DFT results

With r2SCAN, we obtain for Ti<sub>14</sub>PtNiBi<sub>16</sub>O<sub>56</sub> [C2, #5] a volume of 13 Å³ per atom.

Calculations on the (0001) facet of Sn<sub>3</sub>Zr<sub>2</sub>Y<sub>3</sub> [P6<sub>3</sub>/mcm, #193] with r2SCAN (remark: on (0001), next to Zr) yield a barrier to splitting gaseous CH4 in r2SCAN of 0.40 eV, a barrier to splitting adsorbed CH4 in r2SCAN of 0.62 eV and a transition-state energy for splitting CH4 in r2SCAN of 0.40 eV.

Calculations on Ni<sub>5</sub>OF<sub>8</sub> [P-1, #2] with r2SCAN+U yield an energy above competing phases of 60 meV/atom.

Calculations on the (0001) facet of La<sub>2</sub>NF [R-3m, #166] with RPBE (remark: on the La side of (0001), next to La) yield a barrier to splitting adsorbed N2 in RPBE of 1.20 eV, a transition-state energy for splitting N2 in RPBE of -0.06 eV and an energy of N2's fragments side by side in RPBE of -1.75 eV.

Calculations on Mo<sub>3</sub>Fe<sub>2</sub>O<sub>12</sub> [Pbcn, #60] with r2SCAN+U yield a volume of 17 Å³ per atom.

With HSE06 with spin-orbit coupling where it matters, at 300 K, we obtain for Ba<sub>2</sub>As<sub>2</sub>O<sub>7</sub> [Pnma, #62] a density-of-states mass of the electrons in HSE06 of 0.50 mₑ.

With r2SCAN, we obtain for GaZr2O4(AsO4) [I-4] a mean surface energy of the equilibrium shape of 1.26 J/m², a share of the equilibrium shape on its main form of face of 68 %, a flatness of the equilibrium shape of 1, an elongation of the equilibrium shape of 1.03, a sphericity of the equilibrium shape of 0.93 and a formation energy of a 5 nm particle of -2.593 eV per atom.

With PBEsol, we obtain for the (110) facet of GaCa<sub>3</sub>O [Pm-3m, #221] a surface energy of 0.8 J/m².

With r2SCAN, we obtain for Mo<sub>7</sub>NbGe<sub>4</sub>Si<sub>12</sub> [P4/mmm, #123] a bulk modulus of 203 GPa.

With r2SCAN, we obtain for the (0001) facet of CoTe<sub>3</sub> [P-31m, #162] (slab: large) an adsorption energy of COOH by r2SCAN of -0.46 eV, an adsorption energy of HCOO by r2SCAN of -0.51 eV and an adsorption energy of COOH less that of HCOO by r2SCAN of 0.05 eV.

Calculations on the (100) facet of AlInSe<sub>2</sub> [I4/mcm, #140] with r2SCAN+rVV10 yield a surface energy of 0.3 J/m².

With r2SCAN, we obtain for Sc<sub>2</sub>AuAgO<sub>4</sub> [P2/m, #10] (temperature: 300, carriers: holes, doping: 19) a holes' deformation potential of 2.6 eV and an electronic permittivity, as AMSET was given it of 5.9.

With HSE06, we obtain for Ga<sub>4</sub>HgAs<sub>4</sub>S [R3m, #160] a volume of 23 Å³ per atom.

Calculations on Ru<sub>7</sub>Mo [P-6m2, #187] with r2SCAN yield a density of 12.15 g/cm³, an energy above competing phases of -11 meV/atom, a cohesive energy of 6.25 eV/atom and a states at Fermi level of 0.75 per eV per atom.

With HSE06, we obtain for NaGdNiWO6 [P2_1] a net moment of 0.0 μB per atom.

With r2SCAN, we obtain for La2AlRhO6 [P21/c] an energy above competing phases of 24 meV/atom and a cohesive energy of 6.37 eV/atom.

With r2SCAN+rVV10, we obtain for the (100) surface of MgRhSb [F-43m] a surface energy of 1.4 J/m².

With r2SCAN, we obtain for Ta<sub>2</sub>ThLa<sub>2</sub>N<sub>6</sub> [I4/mmm, #139] a density of 9.65 g/cm³, an energy above competing phases of -15 meV/atom, a cohesive energy of 6.98 eV/atom and a states at Fermi level of 0.32 per eV per atom.

With r2SCAN, we obtain for GdAl23TiGe5O48 [P1] (remark: the magnetic order is undecided) a largest atomic moment of 6.79 μB, a magnetisation of 0.10 T and a lead of parallel spins over the best other order of 0.0 meV per magnetic atom.

With HSE06, we obtain for cubic ThP<sub>2</sub>O<sub>7</sub> a calculated least direct gap of 7.40 eV and a calculated band gap with spin-orbit coupling of 7.34 eV.

With r2SCAN, we obtain for MgS<sub>2</sub>O<sub>7</sub> [P-1, #2] an electronic permittivity by r2SCAN of 2.23.

With r2SCAN+rVV10, we obtain for In<sub>6</sub>Mg<sub>3</sub>Te<sub>8</sub> [P-3m1, #164] a density of 5.87 g/cm³, an energy above competing phases of 70 meV/atom, a cohesive energy of 2.98 eV/atom and a states at Fermi level of 0.26 per eV per atom.

With r2SCAN, we obtain for NaKB<sub>2</sub>Te<sub>2</sub>O<sub>10</sub> [Pna2<sub>1</sub>, #33] an energy above competing phases of 5 meV/atom and a cohesive energy of 4.72 eV/atom.

Calculations on Mo<sub>2</sub>SeS<sub>3</sub> [P3m1, #156] with HSE06+D3 yield a calculated band gap of 1.1 eV. Experiment gives Mo2SeS3 (alloy, P63/mmc) an optical gap of 1.79 eV (1 layer, photoluminescence).